First-principles data

Ga$_{4}$PAsSb$_{2}$ in Ama2, lattice fixed to that of In$_{4}$PAsSb$_{2}$ by DFT-PBE -> computed band gap E$_{g}$ 0.00 eV
yttrium orthoaluminate in R$\bar{3}$c, under uniaxial strain of +1.5% in the [0001] direction by HSE06@PBE -> computed band gap E$_{g}$ 7.06 eV
Ni8As6BiSb in Fmm2, -3% uniaxial strain along [001] by DFT-PBE -> computed band gap E$_{g}$ 0.00 eV
Al$_{3}$AsSb$_{2}$ in Imm2 by WC -> computed band gap E$_{g}$ 0.93 eV
AgIn in P4/mmm by r²SCAN+D3(BJ) -> computed band gap E$_{g}$ 0.00 eV
CuCo in P$\bar{6}$m2, lattice fixed to that of RhCo by DFT-PBEsol -> computed band gap E$_{g}$ 0.00 eV
SrAl2SnO6 in R32 by DFT-HSE06 -> computed band gap E$_{g}$ 2.13 eV
KYS$_{2}$ in R$\bar{3}$m, lattice fixed to that of KBiS$_{2}$ by HSE06@PBE -> computed band gap E$_{g}$ 3.61 eV; vs experimental value: KYS2 (R-3m): band gap = 4.01 eV (doped, band edge in photoluminescence excitation)
FeAg3 in Pm-3m by DFT-PBEsol (remark: not the ground state) -> computed band gap E$_{g}$ 0.00 eV
HgZnS$_{2}$ in R$\bar{3}$m by DFT-PBE -> computed band gap E$_{g}$ 0.00 eV
CsCl-type cesium bromide by DFT-PBE -> computed band gap E$_{g}$ 4.26 eV; vs experimental value: band gap = 7.3 eV
MnFePtPd in Cmmm, (001)-plane biaxial strain: +2%, cell clamped out of plane by DFT-PBEsol -> computed band gap E$_{g}$ 0.00 eV